DFT results

With BLYP, we obtain for rutile FeF2 (space group P42/mnm) an elastic constant C33 of 143 GPa, an elastic constant C44 of 31.8 GPa and an elastic constant C66 of 66.1 GPa. When FeF2 (P42/mnm) is measured, the C33 is 173.2 GPa (298 K).
With GGA-PBE, we obtain for PdCrO₂ delafossite an elastic constant C33 of 472 GPa, an elastic constant C44 of 48.7 GPa and an elastic constant C66 of 61.2 GPa.
Calculations on GdFeO3 (space group Pnma) with rev-vdW-DF2 yield an elastic constant C33 of 261 GPa, an elastic constant C44 of 80.0 GPa and an elastic constant C66 of 104 GPa.
Calculations on rhombohedral B4C (space group R-3m) with r²SCAN yield an elastic constant C33 of 547 GPa, an elastic constant C44 of 155 GPa and an elastic constant C66 of 205 GPa.
With revPBE+D3, we obtain for cubic Bi₄Ge₃O₁₂ (bismuth germanate) (space group I4̄3d) an elastic constant C33 of 117 GPa, an elastic constant C44 of 40.5 GPa and an elastic constant C66 of 40.5 GPa. In experiments on Bi4Ge3O12 (I-43d), the C44 is 43.6 GPa (single crystal, 298 K).
With GGA-PBEsol, we obtain for LiF (space group Fm-3m) an elastic constant C33 of 126 GPa, an elastic constant C44 of 61.9 GPa and an elastic constant C66 of 61.9 GPa. In the lab, it shows a C44 of 64.9 GPa (rock salt).
Calculations on rhombohedral Na₃Li(SO₄)₂·6H₂O (space group R3c) with HSEsol yield an elastic constant C33 of 57.0 GPa, an elastic constant C44 of 14.8 GPa and an elastic constant C66 of 17.5 GPa.
Calculations on B1 yttrium monosulfide with revTPSS yield an elastic constant C33 of 250 GPa, an elastic constant C44 of 22.8 GPa and an elastic constant C66 of 22.8 GPa. Measurements on it find a C44 of 30 GPa.
Calculations on cubic Mg₂Pb (magnesium plumbide) (space group Fm3̄m) with RPBE yield an elastic constant C33 of 55.6 GPa, an elastic constant C44 of 24.3 GPa and an elastic constant C66 of 24.3 GPa. Experimentally, it has a C44 of 30.9 GPa.
Calculations on w-aluminum nitride with r2SCAN+D3 yield an elastic constant C33 of 386 GPa, an elastic constant C44 of 124 GPa and an elastic constant C66 of 135 GPa. Measurements on it find a C33 of 395 GPa (wurtzite), a C44 of 125 GPa (wurtzite, 298 K) and a C66 of 135 GPa (wurtzite, 300 K).
Calculations on skutterudite rhodium triarsenide with RPBE yield an elastic constant C33 of 208 GPa, an elastic constant C44 of 67.3 GPa and an elastic constant C66 of 67.3 GPa.
With LDA, we obtain for NaBrO3 (space group P213) an elastic constant C33 of 77.7 GPa, an elastic constant C44 of 20.4 GPa and an elastic constant C66 of 20.4 GPa. When it is measured, the C44 is 16.5 GPa (77 K, ultrasonic pulse superposition).